Simulation summary

With DFT-r2SCAN, we obtain for iron diboride (P6/mmm) (on the lattice of MoB2) a net moment of 1.14 μB/atom.
With PBEsol+SOC, we obtain for TiCoIrAl (Pmmm) a net moment of 0.22 μB/atom.
With DFT-PBEsol, we obtain for Mn₃BiI₃ (Pm) (remark: not the ground state) a net moment of 2.04 μB/atom.
With DFT-PBEsol, we obtain for B2 NiMn (+4.5% uniaxial strain along [111]) a net moment of 2.16 μB/atom.
With r2SCAN+SOC, we obtain for AlB2-type chromium diboride (P6/mmm) (+0.75% biaxial strain in the (11-20) plane) a net moment of 0.68 μB/atom.
Calculations on Mg₂NiO₃ (P3̄m1) with DFT-HSE06 yield a net moment of 0.33 μB/atom.
With DFT-PBEsol, we obtain for CoRuPd₂Si₂ (P4̄m2) a net moment of 0.25 μB/atom.
Calculations on PtNi₂Co₃ (P4/mmm) (on the lattice of PtNi2Al3) with DFT-PBEsol yield a net moment of 1.21 μB/atom.
Calculations on L21 HfCo₂Ga (-3% uniaxial strain along [111]) with r2SCAN+SOC yield a net moment of 0.26 μB/atom. Experimentally, unstrained HfCo2Ga (Fm-3m) has a saturation moment per atom of 0.135 μB (at 4.2 or 5 K).
Calculations on VCl2 (C2/m) (+3% shear strain between [010] and [001]) with HSE06+D3(BJ) yield a net moment of 0.00 μB/atom.
Calculations on Hg₂Mn₃S₂Te₃ (R3m) (on the lattice of Hg2Zn3S2Te3) with DFT-HSE06 yield a net moment of 1.50 μB/atom.
With DFT-r2SCAN, we obtain for CoCu₃ (R3̄m) a net moment of 0.47 μB/atom.
Calculations on Ba₂MnZn₂As₂O₂ (I4/mmm) (-0.5% biaxial strain in the (001) plane) with r2SCAN+rVV10 yield a net moment of 0.54 μB/atom.
With DFT (LDA), we obtain for Cu3Au-type Ni₃In a net moment of 0.16 μB/atom.
With DFT-r2SCAN, we obtain for CrCu₂ScN (P4/mmm) (remark: doubtful: a reported test of magnetic order or of stability may not show what is said of it) a net moment of 0.56 μB/atom.
Calculations on Fe₂CoGe (C2/m) with DFT-HSE06 yield a net moment of 1.99 μB/atom. Experimentally, Fe2CoGe (F-43m) has a saturation moment per atom of 1.35 μB (polycrystal, 5 K, SQUID magnetometry at 5 T).
Calculations on Hf₂CrN (P3̄m1) with PBEsol+SOC yield a net moment of 0.00 μB/atom.
With AM05+SOC, we obtain for MoCo₂ (Immm) a net moment of 0.38 μB/atom.
Calculations on CaV₂O₅ (Pmmn) with PBEsol+U yield a net moment of 0.00 μB/atom.
With HSEsol, we obtain for Zr₂VMn (R3̄m) (on the lattice of Zr2VW) a net moment of 0.95 μB/atom.
With DFT (LDA), we obtain for ZrCo₂As₂ (I4/mmm) a net moment of 0.22 μB/atom.
Calculations on NdInOSe2 (P4/nmm) (at 4.5 GPa) with BEEF-vdW yield a net moment of 0.59 μB/atom.
With DFT (LDA), we obtain for Sr₂Mn₂OTe₂F₂ (I4/mmm) (on the lattice of Sr2Mn2OSe2F2) a net moment of 0.00 μB/atom.
Calculations on Mn₄Pt₃Ni (P4/mmm) with LDA (VWN) yield a net moment of 2.17 μB/atom.